DFT results

According to HSE06, calcite-type AlBO3 has a computed Eg (direct) of 8.05 eV.
According to HSE06, Ba3SiO5 in I4/mcm has a computed Eg (direct) of 5.04 eV and a computed band gap including spin-orbit coupling of 4.98 eV.
At the HSE06 level, Sn2GeO6 in P-421m shows a computed Eg (direct) of 2.79 eV and a computed band gap including spin-orbit coupling of 2.79 eV.
At the r2SCAN level, LuO3Y in No. 185 shows a computed Eg (direct) of 3.66 eV.
At the HSE06 level, OSr in No. 194 shows a computed Eg (direct) of 4.53 eV and a computed band gap including spin-orbit coupling of 4.53 eV. In the lab, OSr (NaCl type, Fm-3m) shows a smallest direct gap of 5.79 eV (single crystal, 2 K, direct gap at X point). In the lab, OSr (rocksalt, Fm-3m) shows a band gap of 6.1 eV (powder, O K-edge XES and XAS).
At the HSE06+D3 level, BrIn in No. 63 shows a computed Eg (direct) of 1.61 eV, a computed band gap including spin-orbit coupling of 1.21 eV, a calculated density of 5.27 g cm⁻³ and an energy above the convex hull of competing phases of -1 meV atom⁻¹. Experimentally, BrIn (Cmcm) has a smallest direct gap of 2.33 eV (2 K, polarised reflection), a band gap of 2.13 eV (an indirect exciton gap, at 2 K, by wavelength-modulated absorption, on a single crystal) and a density of 4.96 g/cm³ (orthorhombic).
According to HSE06, Ag4O7V2 in No. 15 has a computed Eg (direct) of 2.87 eV and a computed band gap including spin-orbit coupling of 2.63 eV.
According to HSE06, InRhO3 in Pnma has a computed Eg (direct) of 2.19 eV and a computed band gap including spin-orbit coupling of 2.17 eV.
According to HSE06, Ga5Gd3O12 in No. 230 has a computed Eg (direct) of 5.17 eV and a computed band gap including spin-orbit coupling of 5.14 eV. When it is measured, the band gap is 5.7 eV (garnet, 298 K).
At the HSE06 level, BiS6Sb3 in No. 11 shows a computed Eg (direct) of 1.83 eV.
At the HSE06 level, NaReN2 in R3m shows a computed Eg (direct) of 2.69 eV and a computed band gap including spin-orbit coupling of 0.76 eV.
At the HSE06 level, KLiO in P63/mmc shows a computed Eg (direct) of 4.19 eV, a calculated density of 2.51 g cm⁻³ and an energy above the convex hull of competing phases of 87 meV atom⁻¹.